{"formula": "Al3N2As", "sg": "Cm, No. 8", "case": "substitutional Te on the As site, substitution level 1/5", "xc": "SevenNet-l3i5 (machine-learned potential)", "substitution energy E_sub [eV]": 0.99}
{"formula": "thallium gallium ditelluride", "sg": "I4/mcm, No. 140", "case": "substitutional Ge on the Ga site, substitution level 1/8", "xc": "SevenNet-l3i5 (machine-learned potential)", "substitution energy E_sub [eV]": 0.82}
{"formula": "NbW2S4Se2", "sg": "Cm", "case": "sheet, 2 layers", "xc": "r2SCAN+rVV10", "density of states within about 0.2 eV of the Fermi energy [states/eV per atom]": 0.372}
{"formula": "Bi4Sb2Te3S6", "case": "isolated sheet", "xc": "BLYP", "ionization potential (IP) [eV]": 5.31}
{"formula": "FeHf3Sc3Te2", "sg": "Amm2, No. 38", "xc": "MACE-MPA-0 (machine-learned potential)", "θD^el [K]": 248.9}
{"formula": "Cu2TiHfGe2", "sg": "I4mm, No. 107", "xc": "PET-OMat-S (machine-learned potential)", "E_form [eV/atom]": -0.44}
{"formula": "SiGe3O8", "sg": "C2", "case": "B substituting for Si, 1 in 4", "xc": "r2SCAN", "theoretical maximum gap around the Fermi energy [eV]": 3.823, "theoretical energy separation between the highest filled and lowest empty states [eV]": 0.515}
{"formula": "Cu", "case": "(0001) film, about 10 Å thick, with Co for the outermost Cu", "xc": "PBEsol", "magnetic moment per atom [μ_B/atom]": 0.67}
{"formula": "CoIrSi2", "sg": "P21, No. 4", "xc": "MACE-MPA-0+D3(BJ) (machine-learned potential)", "lowest zone-centre optic mode frequency (negative when imaginary) [cm-1]": 109.2}
{"formula": "germanium(II) sulfide", "sg": "R3m, No. 160", "case": "isolated sheet, 1-layer", "xc": "PBE0@PBE", "remark": "doubtful", "ionization potential (IP) [eV]": 7.42, "experiment": "GeS (orthorhombic layered, Pnma): ionisation energy 5.74 eV (XPS)"}
{"formula": "SnHfSe2Te2", "sg": "Pm, No. 6", "xc": "PBE+D3(BJ)", "mean interlayer d-spacing [angstrom]": 6.452}
{"formula": "Ga3InN4", "sg": "P1, No. 1", "xc": "r2SCAN", "unit cell dimension a [angstrom]": 3.271, "b [angstrom]": 5.690, "lattice constant c [angstrom]": 6.260, "density [g/cm^3]": 6.343, "mean NN distance [angstrom]": 1.971, "average distance from In to its 4 nearest neighbors [angstrom]": 2.110}
{"formula": "La4HfTi3O14", "sg": "R-3m", "xc": "PBE", "remark": "doubtful: it includes the strain energy of another functional's geometry", "E_mix (ref. La2Hf2O7 and La2Ti2O7, both Fd-3m) [meV per atom]": 2.130}
{"formula": "Sn2SSe", "sg": "Pmc21, No. 26", "case": "isolated sheet, 1-layer", "xc": "rev-vdW-DF2", "CBM depth below vacuum [eV]": 3.43}
{"formula": "IrLaP(110) surface", "sg": "I41md, No. 109", "case": "film 4.4 angstroms in thickness", "xc": "PBEsol", "surface formation energy [J/m^2]": 1.21}
{"formula": "In4NPAs2", "sg": "P1, No. 1", "case": "substitutional S on the N site, substitution level 1/4", "xc": "PBE", "remark": "doubtful: the average over energy may be far from the value at the Fermi level itself, and can even change the other way", "density of states within about 0.4 eV of the Fermi energy [states/eV per atom]": 0.092}
{"formula": "CdZn2Se3", "sg": "Imm2", "case": "(010) surface, 6.2 Å film", "xc": "PBE0@PBE", "ionization potential (IP) [eV]": 6.79}
{"formula": "CuAl6", "sg": "C2/m", "case": "(100) surface, 13.3 Å film", "xc": "PBE", "mean NN distance [angstrom]": 2.676, "extent of the slab's atomic coordinates along the surface normal [angstrom]": 12.37, "shortest interatomic distance d_min [angstrom]": 2.602}
{"formula": "Pd3Ti5Si8", "sg": "Pm, No. 6", "xc": "PBEsol", "average distance from Pd to its 6 nearest neighbors [angstrom]": 2.528}
{"formula": "Sn2Pb3S5", "sg": "C2/m, No. 12", "xc": "PET-OMat-S (machine-learned potential)", "mean atomic volume [Å³ per atom]": 26.2}
{"formula": "PtTaAs2Br2", "sg": "Pm, No. 6", "case": "isolated sheet, number of layers: 2", "xc": "PBE+D3(BJ)", "remark": "doubtful", "workfunction [eV]": 4.78}
{"formula": "L10 CuNi(110) surface", "sg": "P4/mmm, No. 123", "case": "film 5.2 angstroms in thickness", "xc": "PBEsol", "workfunction [eV]": 4.98}
{"formula": "Hf3CN2", "sg": "C2/m", "case": "B substituting for C, 1 in 5", "xc": "r2SCAN", "density of states within about 0.4 eV of the Fermi energy [states/eV per atom]": 0.225}
{"formula": "GeSb2S2Te2", "sg": "R3m", "case": "neutral Ge vacancy, 28-atom cell, from the pure elements", "xc": "rev-vdW-DF2", "formation energy E_f [eV]": 1.52}